Simulation summary

MACE-MPA-0 (machine-learned potential) gives Mn5HgTe6 (space group P3m1) a bulk modulus B_0 of 40 GPa. GGA-PBE predicts that ordered GaP₀.₅Sb₀.₅ (space group R3m, #160) (on the lattice of Ga2AsSb) (remark: without LO-TO splitting) has a maximum zone-center phonon frequency (no LO-TO splitting) of 307 cm^-1. GGA-PBE gives Al₂Ga₃InP₆ (space group P3m1, #156) a harmonic mean of the directional hole effective masses of 0.322 m0, a G_VRH of 45.12 GPa, a Young's modulus (Voigt–Reuss–Hill average) of 112.7 GPa, an elastic stiffness constant C11 of 142.2 GPa and an elastic stiffness constant C12 of 44.07 GPa. GGA-PBEsol gives vacancy-ordered double perovskite Cl₆Cs₂Pt (-0.75% biaxial strain in the (001) plane) an energy relative to the unstrained structure of 0.320 meV/atom and an average of the two in-plane principal stresses (tension taken as positive) of -0.158 GPa. GGA-PBE gives C₂SiTa (space group P3m1, #156) a cell volume per atom of 12.6 Å^3/atom. rev-vdW-DF2 predicts that O₅WZr (space group Pm, #6) (+2% biaxial strain in the (001) plane, other dimensions held) has a CBM effective mass of 0.70 m0. PET-OMat-S (machine-learned potential) gives GeC5Si2 (space group Cm) a cell volume per atom of 9.6 Å^3/atom. PET-OMat-S (machine-learned potential) predicts that ZrO2 (space group P42/nmc) (-3% uniaxial strain along [001]) has a lowest zone-centre optic mode frequency (negative when imaginary) of 106.4 cm^-1. B3LYP predicts that ordered GaP₀.₆As₀.₂Sb₀.₂ (space group Cm, #8) has a calculated E_g of 0.83 eV. HSE gives ordered CdSe₀.₅Te₀.₅ (space group P3m1, #156) a calculated minimum direct band gap of 0.800 eV. r2SCAN+rVV10 gives Cl₆Cs₂Ge (space group Fm3̄m, #225) (remark: doubtful: it includes the strain energy of another functional's geometry) an E_form of -1.73 eV/atom. Experimentally, it has a formation enthalpy of -1451 kJ/mol (single crystal, 298 K). r²SCAN predicts that rock-salt NZr (+3% biaxial strain in the (110) plane) has a cell volume per atom of 12.5 Å^3/atom. In experiments on unstrained NZr (Fm-3m), the volume is 11.99 Å³/atom (diffraction). GFN1-xTB (tight binding) predicts that AsB₃P₂ (space group I4̄m2, #119) (+1% uniaxial strain along [100]) has a calculated E_g of 1.67 eV. GW (G0W0@PBE) gives F₂Pb (space group Fm3̄m, #225) (-1.2% biaxial strain in the (001) plane) a calculated minimum direct band gap of 6.476 eV. In experiments on unstrained F2Pb (Fm-3m), the band gap is 5.84 eV (298 K, reflectance). HSE gives Al₂InN₆Sc₃ (space group C2/m, #12) (on the lattice of Sc3Al2GaN6) a calculated minimum direct band gap of 1.885 eV. GFN1-xTB (tight binding) gives zinc-blende GaN (at 4 GPa) a cell volume per atom of 12.4 Å^3/atom. Experimentally, GaN (P63mc) at ambient pressure has a volume of 11.52 Å³/atom (diffraction). GGA-PBE predicts that AuNiSn₈ (space group C222, #21) (+3% uniaxial strain along [001]) has a cell parameter a of 6.484 Å, a lattice constant b of 11.56 Å, a c of 6.755 Å, a mass density of 7.904 g/cm3, a mean nearest-neighbour distance of 2.771 Å and a d_min(Au–first shell) of 2.941 Å. GGA-PBE gives VFe6Co5 (space group Cmmm) (remark: doubtful) a longest Co–X distance (X = first-shell neighbor) of 2.481 Å. GW (G0W0@PBE) predicts that 2H-I₂Pb has a calculated minimum direct band gap of 3.027 eV. In experiments on it, the band gap is 2.55 eV (2H, single crystal, 4.5 K, extrapolated from n = 2, 3 exciton lines, E perpendicular to c, exciton series limit). GGA-PBEsol predicts that ordered Na₀.₇₅Li₀.₂₅NbO₃ (space group C2, #5) (-1.5% biaxial strain in the (001) plane) (remark: doubtful) has a CBM effective mass of 3.20 m0. RPBE predicts that HfO₃Sr (space group R3m, #160) (at 10 GPa) has a cell volume per atom of 13.9 Å^3/atom. PBE+D3(BJ) predicts that InVTe4 (space group P-6m2) has a net magnetization of 0.24 Bohr magnetons per atom. GGA-PBEsol predicts that theta-TaN (space group P-6m2) has a lowest zone-centre optic mode frequency (negative when imaginary) of 532.4 cm^-1. LAK gives C₂GeMn₆Zn (space group P4/mmm, #123) a calculated E_g of 0.00 eV. PBEsol+D3(BJ) predicts that AlAsIn₂P₂ (space group P3m1, #156) has a cell volume per atom of 23.8 Å^3/atom. Stillinger-Weber (force field) gives ordered Hg₀.₂Zn₀.₈Te (space group I4̄, #82) a bulk modulus B_0 of 51 GPa. HSE06@PBE predicts that GeSiC2 (space group P63mc) (on the lattice of SnSiC2) has a calculated minimum direct band gap of 3.392 eV. optB88-vdW gives YSc2InN4 (space group R-3m) (-3.6% uniaxial strain along [0001], other dimensions held) a harmonic mean of the directional hole effective masses of 0.589 m0. PBE+U gives Fe₂MnO₃ (space group Cmmm, #65) a net magnetization of 0.00 Bohr magnetons per atom. PBE+D3(BJ) gives B₂NP (space group Pmm2, #25) a cell volume per atom of 12.0 Å^3/atom. GGA-PBEsol predicts that rhombohedral AlBiO₃ (space group R3c, #161) (+1% biaxial strain in the (0001) plane) has an energy relative to the unstrained structure of 2.734 meV/atom and an average of the two in-plane principal stresses (tension taken as positive) of 3.930 GPa. HSE06@PBE predicts that HfZr3O8 (space group P-4m2) has a calculated E_g of 6.17 eV.